Calculated properties

Calculations on TaPd (Pm3̄m) with HSE06 hybrid DFT yield a calculated band gap of 0.0 eV. Calculations on Ti₃WAlCo (Amm2) with EAM (force field) (remark: without LO-TO splitting) yield a highest phonon wavenumber at q = 0 (without LO–TO splitting) of 310 cm^-1. With DFT (PBEsol), we obtain for HfZr2Ni4Ge4 (Immm) (remark: without LO-TO splitting) a highest phonon wavenumber at q = 0 (without LO–TO splitting) of 294 cm^-1. Calculations on Y₈P₄TeSe₃ (Imm2) with SCAN yield a calculated band gap of 0.0 eV. With r2SCAN meta-GGA, we obtain for FePt₂Ni (P4/mmm) a mean atomic volume of 14 Å3/atom. With r2SCAN meta-GGA, we obtain for MoWSb₃ (Cm) (at a pressure of 2 GPa) a density of states within about 0.2 eV of the Fermi energy of 0.384 states/eV per atom. With r2SCAN meta-GGA, we obtain for Cu₄Ag₂Al₉ (C2/m) (+0.75% uniaxial strain parallel to [010]) a density of states within about 0.4 eV of the Fermi energy of 0.303 states/eV per atom, an elastic strain energy of 0.276 meV atom⁻¹ and a σ (uniaxial, tension positive) of 1.001 GPa. With SCAN0, we obtain for SrBiCuS2Se (Cmcm) (on the lattice of SrYCuS2Se) (remark: doubtful: the step to a band edge, which was taken from another method's bands, may not hold here) a calculated band gap of 3.0 eV. Calculations on CoNi3S4 (P-43m) with SOGGA yield a magnetic moment of 0.2 μ_B/atom. Calculations on Sc₃Au₂Hg (P4/mmm) with DFT (PBEsol) yield a frequency of the lowest Γ-point optical mode (negative values denote imaginary frequencies) of 49.74 cm^-1. With HISS, we obtain for Ag₅Cu₃ (P2/m) a calculated band gap of 0.0 eV. Calculations on hexagonal Mg₂Ni (P6₂22) with PET-OMat-S (machine-learned potential) yield a mean atomic volume of 17 Å3/atom. As measured, Mg2Ni (P6222) has a volume of 17.25 Å³/atom (diffraction). Calculations on CeSeF (P4/nmm) (on the lattice of CeSF) with DFT (PBEsol) (remark: doubtful) yield a density of states within about 0.2 eV of the Fermi energy of 2.271 states/eV per atom. With OFR2, we obtain for Pd₂SeS₃ (P2₁) ((001) plane strained biaxially by -1.6%) a calculated band gap of 0.3 eV. With r2SCAN+rVV10, we obtain for MnGa₂SbO₈ (Cmmm) a magnetic moment of 0.2 μ_B/atom. Calculations on C16H48Ge4Ga2P2 (P-1) with HSE06+D3 yield a calculated band gap of 5.1 eV. Calculations on stannite Cu₂CdSiTe₄ ((100) plane strained biaxially by -3%) with HSE06 hybrid DFT yield a calculated band gap of 1.2 eV. With HISS, we obtain for LaZnGa (P63/mmc) a density of states within about 0.2 eV of the Fermi energy of 0.307 states/eV per atom. With r2SCAN meta-GGA, we obtain for LiFeBr₂I₂ (C2) ((001) plane strained biaxially by -0.75%) a m_e* of 4.66 m0. Calculations on RbKGeF₆ (P312) with HSE06 hybrid DFT yield a m_e* of 0.60 m0. With HSE06 hybrid DFT, we obtain for MgHg₂Pb₂Te₅ (Imm2) a mean atomic volume of 40 Å3/atom. With DFT (PBEsol), we obtain for KAuSe₂O₈ (P1̄) a calculated direct band gap of 2.205 eV. Calculations on SrMg2Au2Sn2 (R-3m) with PET-MAD-S 1.6 (machine-learned potential) yield an enthalpy of formation of -0.6 eV atom⁻¹. With HSE06 hybrid DFT, we obtain for MgCo₂AsP (Cm) (remark: doubtful: it includes the strain energy of another functional's geometry) a total-energy difference E − E(ordered I4mm) of -8.621 meV atom⁻¹.